Simulation summary

1. ordered Hg0.2Cd0.8Se (R3m, No. 160): AM05 computed smallest direct gap 0.219 eV
2. NbSr2O4 (I4/mmm, No. 139), at a pressure of 5 GPa: r2SCAN lowest optical phonon at the zone centre (negative if imaginary) 105.4 cm⁻¹
3. TiZrHf2Si2 (Fmm2, No. 42): PBEsol formation energy -0.76 eV/atom
4. Y2BaO4 (Fd-3m, No. 227), under biaxial strain of +1.5% in the (110) plane: PET-OMAD-S (machine-learned potential) volume 17.5 Å³/atom
5. geikielite (TiMgO3), [0001] axis strained uniaxially by -4.5%: r2SCAN lattice constant a 5.101 Å, lattice constant c 13.24 Å, density 4.012 g/cm³, mean distance to the nearest neighbour 1.904 Å, shortest distance from Mg to its first shell of neighbours 2.024 Å, longest distance from Mg to its first shell of neighbours 2.124 Å [experiment: unstrained TiMgO3 (R-3): density 3.91 g/cm³ (298 K); unstrained TiMgO3 (geikielite, R-3): a = 5.054, c = 13.905 Å (powder, 298 K, after cooling from 890 C, X-ray diffraction)]
6. CrTa3 (Immm, No. 71): HSE06 computed band gap 0.00 eV
7. Ba2TlKBr6 (R3, No. 146): r2SCAN lattice constant a 8.338 Å, lattice constant c 21.38 Å, density 3.860 g/cm³, mean distance to the nearest neighbour 3.225 Å
8. Ba2Sb2O5 (P21/c, No. 14): PBEsol (remark: without LO-TO splitting) highest zone-center phonon 628 cm-1
9. In3V2HfTi6 (Cmmm, No. 65): PBEsol density 7.273 g/cm³, mean distance to the nearest neighbour 2.741 Å, lattice constant a 4.641 Å, lattice constant b 13.90 Å, lattice constant c 6.456 Å, mean distance from the V site to its 8 nearest neighbours 2.707 Å
10. Ir6Co2Fe (P-31m, No. 162): optB86b-vdW (remark: not the ground state) computed band gap 0.00 eV
11. CdSrICl3 (R3m): PBEsol hole mass (harmonic mean over directions) 0.827 m_e, shear modulus (Hill average) 4.40 GPa, Young's modulus (Hill average) 11.53 GPa, elastic constant C11 33.32 GPa, elastic constant C12 18.84 GPa
12. wurtzite MgTe (P63mc), +0.75% biaxial strain in the (0001) plane: HSE12s computed band gap 3.25 eV [experiment: unstrained MgTe (β, wurtzite, P63mc): band gap 3.49 eV (direct)]
13. InBiO3 (Cm, No. 8): PBEsol volume 15.9 Å³/atom [experiment: InBiO3 (Pna21): volume 13.99 Å³/atom (diffraction)]
14. Zn4Hg2TeSSe4 (C2, No. 5): HSE06 (remark: without LO-TO splitting) highest zone-center phonon 284 cm-1
15. Zn2Hg2CdSe5 (R3m, No. 160): PBEsol lowest optical phonon at the zone centre (negative if imaginary) 18.78 cm⁻¹
16. Mg2SrCs2S4 (C2/m, No. 12), under biaxial strain of +0.8% in the (001) plane: r2SCAN lowest optical phonon at the zone centre (negative if imaginary) 38.14 cm⁻¹
17. Al5MoTi2 (Pmm2, No. 25): r2SCAN density 4.372 g/cm³, mean distance to the nearest neighbour 2.704 Å, lattice constant a 3.825 Å, lattice constant b 4.070 Å, lattice constant c 7.969 Å, mean distance from the Mo site to its 12 nearest neighbours 2.787 Å
18. pyrite-type SiN2, [111] axis strained uniaxially by +2%: HSE06+BSE refractive index at 589 nm with excitons 2.336
19. B4NAs2Bi (I-4, No. 82): SevenNet-l3i5 (machine-learned potential) volume 13.7 Å³/atom
20. Ti2GaN (R3m): HSE06 lowest optical phonon at the zone centre (negative if imaginary) 122.0 cm⁻¹
21. LiNbO3-type TaLiO3: HSE06 computed band gap 5.32 eV [experiment: band gap 4.71 eV (UV absorption edge)]
22. NbTi2Sb (Ama2, No. 40): optB88-vdW density of states within about 0.2 eV of the Fermi level 1.483 states/eV per atom
23. MoWS3Se (P3m1, No. 156): GFN1-xTB (tight binding) (remark: doubtful: it relaxed to a cell whose proportions differ from the given one's by over 8%) volume 17.7 Å³/atom
24. ordered Ga0.2Al0.8P (I-4, No. 82): GFN1-xTB (tight binding) volume 21.6 Å³/atom
25. WO3 (Pnma, No. 62): HSE12s+SOC (remark: doubtful) computed smallest direct gap 1.712 eV [experiment: WO3 (P21/c): smallest direct gap 3.5 eV (direct optical gap, photoelectrochemical)]
26. InAgS2 (P3m1, No. 156): r2SCAN+SOC (remark: doubtful: it includes the strain energy of another functional's geometry) formation energy -0.48 eV/atom
27. La6AsP3Se2 (C2, No. 5): r2SCAN density 5.654 g/cm³, mean distance to the nearest neighbour 3.005 Å, lattice constant a 7.465 Å, lattice constant b 12.97 Å, lattice constant c 7.461 Å, β of the conventional cell 109.5 °
28. Ni5V (C2/m, No. 12), uniaxial strain ∥ [001]: +1.5%, transverse dimensions constant: optB86b-vdW computed band gap 0.00 eV
29. Ge5SSe2Te2 (I4mm): HSE06 formation energy -0.07 eV/atom
30. TiGeTe (P4/nmm), on the lattice of HfGeTe: MS-PBEl computed band gap 0.00 eV
31. RuTiK2O6 (Fm-3m, No. 225): r2SCAN+D3(BJ)-ATM volume 11.6 Å³/atom
32. NbTa2VC4 (Pmmm, No. 47): HSE06 computed band gap 0.00 eV